Calculated properties

* cubic perovskite calcium hafnium oxide: PET-OMat-S (machine-learned potential) mean atomic volume 13.8 Å³ per atom
* WZrHfC (space group P6̄m2): MACE-MPA-0 (machine-learned potential) mean atomic volume 16.3 Å³ per atom
* Zr₃EuO₄F₆ (space group Fm3̄m): PBE+U mean atomic volume 12.0 Å³ per atom
* ZnSnSe₂ (space group P6̄m2): rev-vdW-DF2 mean atomic volume 31.4 Å³ per atom
* InAgKCsCl₆ (space group I4̄m2): PET-MAD-S 1.6 (machine-learned potential) mean atomic volume 28.5 Å³ per atom
* NiPd₂Co (space group P4/mmm), biaxial ε∥ = +1.5%, (110) plane: EAM (force field) mean atomic volume 13.4 Å³ per atom
* FeTiCa₂O₆ (space group P4/mmm): PBEsol mean atomic volume 10.8 Å³ per atom
* CoRh (space group P4/mmm): LDA mean atomic volume 11.5 Å³ per atom
* Mn₇NaO₇F (space group P3m1), under uniaxial strain of +0.8% in the [0001] direction: PBE (remark: not the ground state) mean atomic volume 14.1 Å³ per atom
* ordered Hf₁.₅Zr₁.₅C₂ (space group P3m1): MACE-MPA-0 (machine-learned potential) mean atomic volume 15.6 Å³ per atom
* SnTi₃Na₈O₁₂ (space group C2), at a pressure of 8 GPa: PET-MAD-S 1.6+D3(BJ) (machine-learned potential) mean atomic volume 10.2 Å³ per atom
* TaTiBa₂O₆ (space group P4/mmm), biaxial ε∥ = -1.2%, (100) plane: PBEsol mean atomic volume 13.0 Å³ per atom
* monoclinic digallium trisulfide (space group Cc): PET-OMat-S (machine-learned potential) mean atomic volume 22.9 Å³ per atom [measured: volume = 21.34 Å³/atom (294 K, diffraction)]
* HfGa₂BaO₆ (space group I4̄2m): PBEsol mean atomic volume 11.4 Å³ per atom
* MnZr₆Te₂ (space group P6̄2m): PBE mean atomic volume 21.4 Å³ per atom
* Ruddlesden–Popper TiLaKO₄: PBEsol mean atomic volume 14.0 Å³ per atom [measured: volume = 14.20 Å³/atom (298 K, diffraction)]
* W₂SSeTe₂ (space group P3m1), at a pressure of 0.5 GPa: r2SCAN+rVV10 mean atomic volume 22.0 Å³ per atom
* Si₂CGe (space group P3m1), biaxial ε∥ = +3%, (0001) plane: PBEsol mean atomic volume 16.5 Å³ per atom
* Al₂GaInO₆ (space group Cm), biaxial ε∥ = +1.5%, (010) plane: LDA mean atomic volume 10.8 Å³ per atom
* titanium trisulphide (space group P2₁/m), biaxial ε∥ = +1.5%, (001) plane: GFN1-xTB (tight binding) mean atomic volume 16.5 Å³ per atom [measured: unstrained TiS3 (P21/m): volume = 18.12 Å³/atom (293 K, diffraction)]
* Sn2PtSe6 (space group P-3m1), at 4.5 GPa: PET-OMat-S+D3(BJ) (machine-learned potential) mean atomic volume 21.5 Å³ per atom
* 2H-copper aluminum dioxide: PET-OMat-S (machine-learned potential) mean atomic volume 10.2 Å³ per atom [measured: volume = 9.99 Å³/atom (diffraction)]
* MnMgPCl (space group R3m): PBE+D3(BJ) (remark: not the ground state) mean atomic volume 18.8 Å³ per atom
* In₂Sc₂YN₅ (space group Cmcm): PET-OMAD-S (machine-learned potential) mean atomic volume 12.4 Å³ per atom
* ZnGaAlO₄ (space group R3m): SevenNet-l3i5 (machine-learned potential) mean atomic volume 10.7 Å³ per atom
* Al₅Ni₂IrRu₂ (space group P4mm), biaxial ε∥ = +0.75%, (001) plane: MACE-MPA-0 (machine-learned potential) mean atomic volume 13.1 Å³ per atom
* Si4GeSn3 (space group Cm), -1% uniaxial strain along [100]: PET-MAD-S 1.6 (machine-learned potential) mean atomic volume 25.5 Å³ per atom
* Zr₆CN₅ (space group P2/m), under uniaxial strain of +1.2% in the [100] direction: r²SCAN mean atomic volume 12.3 Å³ per atom
* stannic sulfide (space group I4̄2d): PBEsol+D3 mean atomic volume 25.5 Å³ per atom
* SnTiSSe₃ (space group P3m1): PBE+D3(BJ) mean atomic volume 22.7 Å³ per atom
* Al₈CoY₂ (space group P4/mmm), at a pressure of 5 GPa: rSCAN mean atomic volume 16.9 Å³ per atom
* Cr₂Si (space group P3̄m1): PBE (remark: doubtful) mean atomic volume 11.9 Å³ per atom